Computed values

Q: What does DFT-HSE06 give for GdN [Fm-3m] (+1% biaxial strain in the (110) plane)?
A: The highest spin moment of any atom is 6.876 Bohr magnetons.
When GdN (Fm-3m) is measured, the ordered moment is 7 μB (film, 79.4 nm, for Gd, SQUID saturation magnetisation).

Task: estimate the PBE0 result for NiCdCl4 [C2/m, #12] (under uniaxial strain of +2.4% in the [010] direction, other dimensions fixed).
Answer: highest spin moment of any atom 1.710 Bohr magnetons

Task: estimate the PBE+U result for In2Ir4GdSi4 [I-42m, #121].
Answer: highest spin moment of any atom 6.920 Bohr magnetons

Task: estimate the PW91 result for MnNa5O4 [Pmn21, #31] (ferromagnetic order).
Answer: highest spin moment of any atom 3.334 Bohr magnetons